1. Ba2TiO4 [P3_2, No. 145]: a learned potential, on a structure that the potential relaxed and DFT didn't equilibrium volume V0 from ML force field relaxation only (no DFT relaxation) 18.32 Å³/atom, energy of formation ΔEf from a machine-learned interatomic potential at the geometry optimized with that potential rather than DFT -3.227 eV/atom, ML-potential decomposition energy (negative if stable, structure relaxed by the potential and not by DFT) 96 meV/atom; vs experiment: Ba2TiO4 (P21/c): volume = 17.61 Å³/atom (diffraction), formation enthalpy = -2243 kJ/mol, or -3.321 eV per atom